First-principles data

crystal, symmetry, system, functional, remark, result, measured
β-CdH2O2, -, "neutral H monovacancy (VH), 30 atoms/cell", r²SCAN+rVV10, -, net spin moment of the cell 1 μB; largest spin moment on one atom 0.627 μB, -
orthorhombic ordered Hf0.5Zr0.5O2, Cmmm, -, PBEsol, -, calculated widest gap near the Fermi level 3.660 eV; calculated gap between filled and empty levels 3.660 eV, -
tetragonal Ba1 Li4 P2, I41/amd, "neutral P interstitial (P_i), 28-atom cell, chemical potentials of the pure elements", MACE-MPA-0 (machine-learned potential), -, formation energy 0.37 eV, -
D022-TiGa3(100), I4/mmm, t_film = 9.5 Å, PBE, -, work function 4.36 eV, -
alpha-Al(111), -, t_film = 11.7 Å, PET-OMAD-S (machine-learned potential), -, surface energy 0.95 J/m2, "Al (fcc, Fm-3m): mean surface energy 1.14 J/m²"
monoclinic Hf3 S5 Se1, Cm, "sheet, 2-layer-thick film", HSE06@PBE, -, ionization potential 6.54 eV, -
triclinic Hg2 Mg1 Se6 Zn3, P1, -, PBEsol, -, density 6.057 g/cm³; mean distance to the nearest neighbour 2.486 Å; lattice constant a 7.160 Å; lattice constant b 7.163 Å; lattice constant c 7.172 Å; mean distance from Zn to its 4 nearest neighbours 2.454 Å, -
trigonal ordered Ga0.25Al0.75N(11-20), P3m1, t_film = 7.9 Å, PBEsol, -, calculated smallest direct gap 2.336 eV, "Ga0.25Al0.75N (alloy, P63mc): band gap 5.2 eV (film, doped, 295 K, photoluminescence)"
orthorhombic Ti1 W7, Cmmm, -, PBEsol, -, volume 15.7 Å³/atom, -
HfTiGe2Te8, Cm, "neutral Te vacancy (site 1 of 8), 36-atom cell, from the pure elements", r²SCAN+rVV10, doubtful: it includes the strain energy of another functional's geometry, formation energy 2.28 eV, -
HfSnO4, P21/c, "(001) surface, 10.8 Å film", PBE0@PBE, -, calculated band gap 4.67 eV, -
GdGa3O6, R3, -, LDA, -, magnetic moment 0.70 μB/atom, -
Bi1 S4 Sb3 Se2, -, sheet, PBEsol, -, ionization potential 5.85 eV, -
monoclinic S1 Se2 Te1 W2, Cm, "sheet, 1 layer thick", HSE06@PBE, -, calculated smallest direct gap 1.920 eV, -
ZrTiN2, P-6m2, -, PBEsol, -, density of states within about 0.2 eV of the Fermi level 0.272 states/eV per atom, -
fcc Pt, -, -, PBE, doubtful, density of states within about 0.4 eV of the Fermi level 1.478 states/eV per atom, -
Ge5Si2C, P3m1, -, PBE, doubtful: it includes the strain energy of another functional's geometry, formation energy 0.33 eV/atom, -
monoclinic Al1 As3 Ga2, Cm, "S substituting for As (SAs) (site 5 of 6), 8.33% S substitution", PBEsol, -, lattice constant a 20.85 Å; lattice constant b 4.041 Å; lattice constant c 6.973 Å; mean distance from the doped site to its 4 nearest neighbours 2.477 Å; change in volume per atom 0.196 %, -
rhombohedral Sb, R-3m, "(0001) surface, 11.1 Å film", PBEsol, doubtful, density of states within about 0.2 eV of the Fermi level 0.088 states/eV per atom, -
hexagonal close-packed Rh(0001), -, t_film = 19.5 Å, PBE, -, density of states within about 0.2 eV of the Fermi level 1.745 states/eV per atom, -
tetragonal Li1 N1 Sr1, P42/mmc, "neutral Sr interstitial (Sr_i), 24-atom cell, chemical potentials of the pure elements", r2SCAN, doubtful: it includes the strain energy of another functional's geometry, formation energy 3.43 eV, -
rhombohedral ordered SnS0.4Se0.6(11-20), R-3m, t_film = 4.2 Å, PBE, -, calculated band gap 1.32 eV, -
Be2CdZnTe3Se, Cm, -, PBEsol, -, volume 24.7 Å³/atom, -
tetragonal Nb1 W2, I4/mmm, "neutral W monovacancy (VW), 27 atoms/cell", PBE, -, density of states within about 0.4 eV of the Fermi level 0.586 states/eV per atom, -
monoclinic In3 O6 Y1, Pm, -, r2SCAN, -, density 6.995 g/cm³; mean distance to the nearest neighbour 2.175 Å; lattice constant a 8.870 Å; lattice constant b 3.279 Å; lattice constant c 9.081 Å; β of the conventional cell 107.9 °, -
hexagonal ReB2, -, "neutral Re monovacancy (VRe), 24 atoms/cell", LDA, -, density of states within about 0.4 eV of the Fermi level 0.361 states/eV per atom, -
orthorhombic SrZrO3(100), Pnma, t_film = 5.8 Å, r2SCAN, doubtful: it includes the strain energy of another functional's geometry, surface energy 1.24 J/m2, -
trigonal ordered Mg0.5Zn0.5O, P3m1, -, HSE03, -, calculated smallest direct gap 3.083 eV, "Mg0.5Zn0.5O (alloy, P63mc): band gap 4.5 eV (film)"
trigonal C1 Nb1 Ta1, P3m1, -, PBE, without LO-TO splitting, highest zone-center phonon 634 cm-1, -
monoclinic Bi1 Ge2 Sb1 Te5, Cm, -, PBE, without LO-TO splitting, highest zone-center phonon 161 cm-1, -
trigonal Mo1 O2 V1(10-10), P-3m1, t_film = 7.1 Å, PBE, "doubtful: the cells may differ in a second way, such as a distortion that only some of them made, so their differences needn't come from the stated change", density of states within about 0.2 eV of the Fermi level 0.651 states/eV per atom, -
tetragonal Ba2 Mn1 O6 Zr1, P4/mmm, -, PBEsol, not the ground state, density of states within about 0.4 eV of the Fermi level 0.122 states/eV per atom; spin polarisation near the Fermi level 81.31 %; largest spin moment on one atom 2.772 μB, -